DFT results

CoPb<sub>2</sub>SbO<sub>6</sub> in #225 | r²SCAN (remark: doubtful: the cells may be in different spin or electronic states, so their differences needn't come from the stated change) | magnetization M 0.4 μ_B/atom
Sn<sub>3</sub>Te in #123 | GGA-PBEsol | V/N 29 Å3/atom
BiAg<sub>6</sub>PS<sub>6</sub> in #146 | GGA-PBEsol | formation enthalpy -0.1 eV/atom
V4Co5Sb5 in I-4 | HSE | calculated energy band gap 1.3 eV
ScCaS<sub>2</sub> in #166 | mBEEF | formation enthalpy -2.1 eV/atom
ZnLiNaS<sub>2</sub> in #156, -0.75% (0001) biaxial strain | BLYP+D3 | direction-averaged hole mass m<sub>h</sub> (harmonic mean) 0.759 mₑ | strain-induced change in total energy 0.735 meV per atom | mean in-plane stress (negative in compression) -0.842 GPa
Li<sub>2</sub>NaCs<sub>2</sub>Br<sub>5</sub> in #2 | TASK (remark: doubtful) | direction-averaged hole mass m<sub>h</sub> (harmonic mean) 1.665 mₑ
Ag3NbSe2Te2 in Fmm2 | GGA-PBEsol (remark: doubtful: the gap is so narrow that the bands may be crossed or inverted) | calculated E<sub>g</sub>^dir 0.541 eV
BaCrS2 in P4/nmm, spins 90° spiral | GGA-PBEsol | N(E) within ~0.4 eV of E<sub>F</sub> 0.287 states/eV per atom | maximum site-projected spin moment 3.186 Bohr magnetons | magnetic energy difference ΔE vs. the FM-start calculation 28.93 meV per Cr atom
PtCu3Al4 in Im-3m | GGA-PBEsol | incompressibility 152 GPa
ω-Ti | LDA | N(E) within ~0.2 eV of E<sub>F</sub> 1.039 states/eV per atom | mean carrier speed at the Fermi energy 2.399 10⁵ m/s | shear modulus (VRH average) 60.19 GPa | Hill Young's modulus E<sub>H</sub> 155.9 GPa | elastic tensor component C<sub>11</sub> 206.8 GPa | elastic tensor component C<sub>12</sub> 97.95 GPa [lab value: shear modulus = 60 GPa (polycrystal, resonant ultrasound), Young's modulus = 152 GPa (polycrystal, resonant ultrasound), C11 = 178.9 GPa (300 K, measured polycrystal stiffness), C12 = 90.2 GPa (300 K, measured polycrystal stiffness)]
OCl<sub>2</sub> in #141 | vdW-DF2 | average electron effective mass 0.48 mₑ
litharge (PbO), strained +2.25% in shear between [100] and [001] | SG4 | direction-averaged hole mass m<sub>h</sub> (harmonic mean) 2.568 mₑ
InSiO<sub>3</sub> in #162 | SevenNet-l3i5 (machine-learned potential) (remark: without LO-TO splitting) | highest-frequency Γ mode without LO–TO splitting 753 cm^-1
Bi<sub>2</sub>Pb<sub>2</sub>S<sub>5</sub> in #164, P-3m1 ordering, 0% unlike pairs | rev-vdW-DF2 | calculated density 7.139 g/cm3 | mean distance to the closest neighbouring atom 2.831 Å | unit-cell parameter a 4.188 Å | lattice constant c 30.40 Å [lab value: Bi2Pb2S5 (cosalite, Pnma): density = 6.76 g/cm³]
chalcopyrite CuGaS2 in I-42d, -3% uniaxial strain along [110] | GLLB-SC | average electron effective mass 0.18 mₑ [lab value: unstrained CuGaS2 (I-42d): electron mass = 0.13 m_e (phase-shift-difference)]
Al<sub>4</sub>Ga<sub>4</sub>Se<sub>7</sub>S in #156, +4.5% (0001) biaxial strain | HSE06+D3 | out-of-plane strain normal to (0001) -2.480 %
C26H26S2 in P-1, at 4 GPa | mTASK | average electron effective mass 2.66 mₑ
TiSe<sub>2</sub> in #12 | HSE | average distance from the Se site to its first coordination shell 2.508 Å
Co<sub>2</sub>FeGe in #123, -1.6% (001) biaxial strain | GGA-PBEsol | out-of-plane strain normal to (001) 2.622 %
SiTe in C2, -0.5% uniaxial strain along [100] | HISS | calculated energy band gap 1.1 eV [lab value: unstrained SiTe (amorphous): optical gap = 1.24 eV (mobility edge to mobility edge transition, pump-probe reflectivity)]
HgCu<sub>2</sub>GeSe<sub>2</sub>Te<sub>2</sub> in #38, +3.6% axial strain in the [100] direction | r²SCAN | strain-induced change in total energy 5.863 meV per atom | uniaxial stress σ (positive in tension) 2.051 GPa
TaRb<sub>3</sub>S<sub>4</sub> in #217 | rMGGAC | direction-averaged hole mass m<sub>h</sub> (harmonic mean) 1.812 mₑ
CrRh2Te4 in C2/m, -3% biaxial strain in the (100) plane | SevenNet-0 (machine-learned potential) | strain-induced change in total energy 9.648 meV per atom | mean in-plane stress (negative in compression) -2.053 GPa
IrMo in #166 | r²SCAN | calculated density 16.09 g/cm3 | mean distance to the closest neighbouring atom 2.747 Å | unit-cell parameter a 2.747 Å | lattice constant c 13.65 Å | minimum distance from Ir to any other atom 2.747 Å
ZrO2 in Pca21, -1.5% biaxial strain in the (010) plane | rigid-ion Morse (force field) | V/N 11 Å3/atom [lab value: unstrained ZrO2 (Pca21): volume = 11.28 Å³/atom (diffraction)]
NbTi<sub>2</sub>Hf<sub>2</sub>N<sub>5</sub> in #166 | r²SCAN | V/N 11 Å3/atom
IrCo<sub>3</sub>TaTi in #160 | HSE (remark: doubtful: it includes the strain energy of another functional's geometry) | formation enthalpy -0.4 eV/atom
Bi<sub>2</sub>Se<sub>2</sub>S in #160 | LDA (remark: doubtful: the gap is so narrow that the bands may be inverted) | direction-averaged hole mass m<sub>h</sub> (harmonic mean) 0.268 mₑ
GaCrCo<sub>2</sub>O<sub>6</sub> in #146 | HSE12s | calculated energy band gap 3.8 eV
Al<sub>2</sub>Hg<sub>2</sub>MgCa in #164 | r²SCAN | calculated energy band gap 0.0 eV
BaMgZnBi2 in Cmc21 | r²SCAN | N(E) within ~0.2 eV of E<sub>F</sub> 0.036 states/eV per atom